Simulation summary

| Crystal | Space group | experiment | Method | Result |
|---|---|---|---|---|
| RbBi2 | Fd-3m | Debye temperature = 127 K (single crystal, calorimetric, low-temperature specific heat) | PET-OMAD-S (machine-learned potential) | longitudinal wave speed c<sub>L</sub> in a polycrystal 2.456 km s⁻¹; S-wave velocity of the polycrystalline material 1.262 km s⁻¹; elastic Debye temperature θ<sub>D</sub> 127.5 K |
| ScSe | P6<sub>3</sub>/mmc | - | PBEsol | calculated density 5.180 g cm⁻³; avg. NN distance r<sub>NN</sub> 2.713 Å; a 3.721 Å; cell parameter along the c axis 6.627 Å; average distance from the Se site to its 6 nearest neighbors 2.713 Å |